orthorhombic ordered AlP$_{0.8}$As$_{0.2}$ (space group Imm2) | GFN1-xTB (tight binding) | minimum optical phonon frequency ω$_{min}$ at the Γ point (imaginary modes negative): 74.92 cm⁻¹
3R-CuInO$_2$, biaxial ε$_∥$ = +0.75%, (0001) plane | DFT-PBE | minimum optical phonon frequency ω$_{min}$ at the Γ point (imaginary modes negative): 121.7 cm⁻¹
Sc2CO (space group P3m1), on the lattice of Ga2CO | SevenNet-0 (machine-learned potential) | minimum optical phonon frequency ω$_{min}$ at the Γ point (imaginary modes negative): 74.80 cm⁻¹
tetragonal LaNbO$_4$ (lanthanum niobium oxide) (space group P$\bar{4}$m2), fixed YNbO$_4$ cell | DFT-r2SCAN | minimum optical phonon frequency ω$_{min}$ at the Γ point (imaginary modes negative): -231.5 cm⁻¹
tetragonal KLaHf$_2$O$_6$ (potassium lanthanum hafnium oxide) (space group I$\bar{4}$2m), +3% uniaxial deformation along [001] | DFT-PBEsol | minimum optical phonon frequency ω$_{min}$ at the Γ point (imaginary modes negative): -69.24 cm⁻¹
cubic perovskite SrTiO$_3$, biaxial ε$_∥$ = +1%, (110) plane | DFT-PBE | minimum optical phonon frequency ω$_{min}$ at the Γ point (imaginary modes negative): -181.3 cm⁻¹ | mean clamped-ion dielectric constant: 6.370 | n$_{avg}$ (long-wavelength limit, mean over directions): 2.524 [measured: unstrained SrTiO3 (cubic perovskite, Pm-3m): electronic permittivity = 5.1 (single crystal, ellipsometry), refractive index = 2.38 (single crystal, n0)]
rutile HfO$_2$ | DFT (LDA) | minimum optical phonon frequency ω$_{min}$ at the Γ point (imaginary modes negative): 97.69 cm⁻¹ | mean clamped-ion dielectric constant: 4.757 | n$_{avg}$ (long-wavelength limit, mean over directions): 2.181 | signed birefringence (n$_ε$ − n$_ω$): 0.134 [measured: HfO2 (phase not stated): electronic permittivity = 4 (from refractive index squared), refractive index = 1.95 (infrared)]
rhombohedral Y$_2$Al$_2$BN$_5$ (space group R3m) | PET-MAD-S 1.6 (machine-learned potential) | minimum optical phonon frequency ω$_{min}$ at the Γ point (imaginary modes negative): -325.1 cm⁻¹
InS (indium sulfide), atomically thin sheet, fixed InSe cell | PET-OMAD-S (machine-learned potential) | minimum optical phonon frequency ω$_{min}$ at the Γ point (imaginary modes negative): 42.33 cm⁻¹
trigonal HfTe$_2$ (hafnium telluride) (space group P$\bar{3}$m1), -1.5% uniaxial deformation along [1$\bar{1}$00] | r2SCAN+rVV10 | minimum optical phonon frequency ω$_{min}$ at the Γ point (imaginary modes negative): 94.60 cm⁻¹
Cd2HgS2Se (space group P3m1) | Stillinger-Weber (force field) | minimum optical phonon frequency ω$_{min}$ at the Γ point (imaginary modes negative): 33.82 cm⁻¹
orthorhombic ZrMoO$_4$F$_2$ (space group Pmmm) | PET-OMAD-S (machine-learned potential) | minimum optical phonon frequency ω$_{min}$ at the Γ point (imaginary modes negative): -302.5 cm⁻¹
AlTaO4 (space group Pbcn), +0.8% biaxial strain in the (010) plane | DFT-PBEsol | minimum optical phonon frequency ω$_{min}$ at the Γ point (imaginary modes negative): 83.61 cm⁻¹
rhombohedral ordered AlP$_{0.5}$As$_{0.5}$ (space group R3m) | DFT-PBE | minimum optical phonon frequency ω$_{min}$ at the Γ point (imaginary modes negative): 90.23 cm⁻¹
GeSnS3Se (space group P3m1) | PET-OMAD-S+D3(BJ) (machine-learned potential) | minimum optical phonon frequency ω$_{min}$ at the Γ point (imaginary modes negative): 40.40 cm⁻¹
trigonal ordered CuIn$_{0.5}$Ga$_{0.5}$O$_2$ (space group P$\bar{3}$m1), biaxial ε$_∥$ = +0.8%, (10$\bar{1}$0) plane | PET-OMat-S (machine-learned potential) | minimum optical phonon frequency ω$_{min}$ at the Γ point (imaginary modes negative): 40.57 cm⁻¹
monoclinic Hf$_2$ZrSiS$_8$ (space group Cm) | MACE-MPA-0 (machine-learned potential) | minimum optical phonon frequency ω$_{min}$ at the Γ point (imaginary modes negative): 24.04 cm⁻¹
tetragonal ZnSn$_2$PbO$_4$ (zinc tin lead oxide) (space group I4mm) | SevenNet-l3i5 (machine-learned potential) | minimum optical phonon frequency ω$_{min}$ at the Γ point (imaginary modes negative): 30.82 cm⁻¹
orthorhombic ZnAg$_3$ intermetallic (space group Cmmm) | PET-OMat-S (machine-learned potential) | minimum optical phonon frequency ω$_{min}$ at the Γ point (imaginary modes negative): 30.60 cm⁻¹
BN, atomically thin sheet, +1.6% in-plane biaxial strain | PW91 | minimum optical phonon frequency ω$_{min}$ at the Γ point (imaginary modes negative): 812.6 cm⁻¹
NaCuTaNbO6 (space group R3) | DFT (LDA) | minimum optical phonon frequency ω$_{min}$ at the Γ point (imaginary modes negative): 80.47 cm⁻¹
trigonal ordered Hg$_{0.5}$Zn$_{0.5}$S$_{0.75}$Se$_{0.25}$ (space group P3m1) | Stillinger-Weber (force field) | minimum optical phonon frequency ω$_{min}$ at the Γ point (imaginary modes negative): 38.63 cm⁻¹
SrAgAs (space group P63/mmc), +1.2% uniaxial strain along [1-100] | DFT (LDA) | minimum optical phonon frequency ω$_{min}$ at the Γ point (imaginary modes negative): 44.82 cm⁻¹
Al2NP (space group P3m1) | DFT (LDA) | minimum optical phonon frequency ω$_{min}$ at the Γ point (imaginary modes negative): 144.8 cm⁻¹
cubic perovskite KTaO$_3$ | DFT-PBEsol (remark: doubtful) | minimum optical phonon frequency ω$_{min}$ at the Γ point (imaginary modes negative): 80.88 cm⁻¹
tetragonal LiBeAs (lithium beryllium arsenide) (space group P4/nmm), (110) biaxial strain, ε$_∥$ = +2.25%, ε$_⊥$ = 0 | PBEsol+D3(BJ) | minimum optical phonon frequency ω$_{min}$ at the Γ point (imaginary modes negative): 110.1 cm⁻¹
monoclinic HfTi$_2$Nb$_3$N$_6$ (hafnium titanium niobium nitride) (space group C2/m) | DFT-PBEsol | minimum optical phonon frequency ω$_{min}$ at the Γ point (imaginary modes negative): 83.39 cm⁻¹
α-Bi, (0001) biaxial strain, ε$_∥$ = -1.5%, ε$_⊥$ = 0 | DFT-PBEsol | minimum optical phonon frequency ω$_{min}$ at the Γ point (imaginary modes negative): 68.33 cm⁻¹
cubic CoAl intermetallic (space group P2$_1$3) | MACE-MPA-0 (machine-learned potential) | minimum optical phonon frequency ω$_{min}$ at the Γ point (imaginary modes negative): 134.1 cm⁻¹
hexagonal CrN (chromium nitride) (space group P$\bar{6}$m2) | DFT-PBE | minimum optical phonon frequency ω$_{min}$ at the Γ point (imaginary modes negative): 561.0 cm⁻¹
rhombohedral AgCoO$_2$ (silver cobalt oxide) (space group R$\bar{3}$m), -0.75% uniaxial deformation along [0001] | DFT-r2SCAN | minimum optical phonon frequency ω$_{min}$ at the Γ point (imaginary modes negative): 87.86 cm⁻¹
triclinic ordered MgSi$_{0.25}$Ge$_{0.75}$N$_2$ (space group P1) | MACE-MPA-0 (machine-learned potential) | minimum optical phonon frequency ω$_{min}$ at the Γ point (imaginary modes negative): 116.6 cm⁻¹